Computed values

1. rock salt tin antimonide: DFT-PBE a 6.177 Å, ρ_calc 6.777 g/cm^3, average nearest-neighbour interatomic distance 3.088 Å [experimental value: a = 6.13 Å (NaCl type), density = 6.94 g/cm³ (B1)]
2. rock-salt InN [Fm-3m], +0.75% uniaxial strain along [001]: DFT (LDA) lowest ω_opt(Γ) (< 0 if imaginary) 246.7 cm-1
3. cubic tungsten(VI) oxide, +0.75% biaxial strain parallel to (001): DFT-PBEsol volume per atom 13.9 Å^3/atom [experimental value: unstrained WO3 (P21/c): volume = 13.22 Å³/atom (diffraction)]
4. GeBrI, nanosheet: HSE06@PBE theoretical bandgap energy 3.06 eV